* orthorhombic Ga3Cu2Sr [Cmcm]: r²SCAN G 50 GPa, E-modulus 123 GPa
* monoclinic CdAg2SiSe3S [Cm], As_S: the study of a defect (r2SCAN+rVV10, against HSE06's band edges) energy of formation of the defect with the Fermi energy at the gap centre, in the growth limit that favours it 0.83 eV
* CdSbO2F [P21/c]: HSEsol calculated smallest valence-to-conduction band separation at the same k-point 3.88 eV, calculated energy gap including spin-orbit interaction 3.86 eV, volumetric mass density 5.24 g/cm^3, energy above the lowest-energy combination of other phases 23 meV atom⁻¹
* cubic TiSrO3 [Pm-3m], Fe_Ti: the study of a defect (r2SCAN, against HSE06's band edges) energy of formation of the defect with the Fermi energy at the gap centre, in the growth limit that favours it 0.22 eV
* SbAs [R3m]: optB86b-vdW magnetization M 0.00 Bohr magnetons per atom
* cubic TaTi7N8 [Fm-3m], Se as a dilute alloying solute: r²SCAN ΔH_sol(Se on N site) 2.56 eV, enthalpy of solution of Se substituting for N at the solubility limit 3.88 eV, misfit volume of substitutional selenium on the nitrogen sublattice 14.6 Å³
* triclinic Zn3CdMg8Te12 [P1]: DD-r2SCANH with spin-orbit coupling calculated E_g 3.20 eV
* rhombohedral Bi2Ge3Te6 [R3m]: HSE06 calculated E_g 0.00 eV [measured: Bi2Ge3Te6 (R-3m): band gap = 0.24 eV (0 K, intrinsic conductivity against temperature)]
* monoclinic Ti3O5 [C2/m]: PBEsol bulk modulus 185 GPa
* tetragonal Cu2Sb [P4/nmm]: r²SCAN G 41 GPa, E-modulus 108 GPa [measured: Young's modulus = 101 GPa (intermetallic grain in 70Bi-20Sb-10Cu solder, nanoindentation)]
* orthorhombic ordered UGe1.5Si1.5 [Pmmm]: r²SCAN largest site-resolved magnetic moment 1.39 μ_B, magnetisation μ_0M 0.00 T, spin polarization ratio at the Fermi energy (absolute value) 0.00 %, min(E_non-FM) − E_FM -71 meV per magnetic atom
* YHfAs2 [R-3m], (10-14) surface: r²SCAN surface energy γ 0.75 J/m^2